SrSnBr4 (P4/nmm, tetragonal) | DFT-LDA | theoretical energy band gap 2.33 eV
Co2OS (P-6m2, hexagonal), at p = 2.5 GPa | BLYP | theoretical energy band gap 0.00 eV
hexagonal Li3Sb (P63/mmc) | GW (G₀W₀@PBE) | theoretical energy band gap 1.10 eV [experimental value: band gap = 1.0 eV (hexagonal, n-type photocathode)]
wurtzite BAs | GW (G₀W₀@PBEsol) | theoretical energy band gap 1.72 eV [experimental value: BAs (cubic (zinc blende), F-43m): band gap = 1.82 eV (single crystal, 300 K, UV-visible absorption)]
TiTaCSi (R3m, rhombohedral) | revPBE | theoretical energy band gap 0.00 eV
A-type La2O3, uniaxial [0001] strain of +2%, laterally clamped | HSE06@PBE | theoretical energy band gap 5.83 eV [experimental value: unstrained La2O3 (P-3m1): band gap = 5.4 eV (single crystal, optical absorption edge)]
Ga2AlN3 (Cc, monoclinic) | PBE+D3(BJ) | theoretical energy band gap 2.50 eV [experimental value: Ga2AlN3 (alloy, P63mc): band gap = 4.09 eV (film, photoluminescence peak)]
LiAgIn2Te4 (I-4) | HSE06@PBE | theoretical energy band gap 1.59 eV
C2SiN4 (Pm) | B3LYP | theoretical energy band gap 4.54 eV
FeAlF5 (Immm, orthorhombic), +2.25% [010] uniaxial strain | DFT (PBEsol) | theoretical energy band gap 0.39 eV
B2AsSb (R3m, rhombohedral) | BLYP | theoretical energy band gap 1.02 eV
spinel Si3N4 | GFN1-xTB (tight binding) | theoretical energy band gap 4.55 eV [experimental value: band gap = 4.8 eV (cubic spinel, powder, soft X-ray absorption and emission spectroscopy)]
ordered Cd0.5Zn0.5SnSb2 (I-4, tetragonal) | DFT-LDA | theoretical energy band gap 0.00 eV
greenockite (CdS) | HSEsol | theoretical energy band gap 2.01 eV [experimental value: band gap = 2.53 eV (298 K)]
Ni3Sn2Bi2 (Cm, monoclinic) | DFT (PBEsol) | theoretical energy band gap 0.00 eV
TaMoSe3Te (P3m1, trigonal), -1.5% [1-100] uniaxial strain | rev-vdW-DF2 | theoretical energy band gap 0.00 eV
NbSn2S3Se3 (P3m1), -4.5% biaxial strain in the (0001) plane, other dimensions held | r²SCAN+rVV10 | theoretical energy band gap 0.00 eV
NaMgHBr2 (Pmmm, orthorhombic), at p = 1.5 GPa | GW (G₀W₀@PBE) | theoretical energy band gap 5.79 eV
PbGe4Se3Te2 (R3m, rhombohedral) | HSEsol | theoretical energy band gap 0.70 eV
NaLaO2 (R-3m) | DFT-LDA | theoretical energy band gap 4.06 eV
HfSnO4 (P4/nbm, tetragonal) | DFT (r2SCAN) | theoretical energy band gap 3.68 eV
HfS2, sheet | HSE06@PBE | theoretical energy band gap 2.11 eV
Hg2P3Cl (C2/c), +1.6% uniaxial strain along [100], other dimensions held | HSE06@PBE | theoretical energy band gap 1.60 eV
TaSbO5 (Cmcm), at 1.5 GPa | HSE06@PBE | theoretical energy band gap 2.90 eV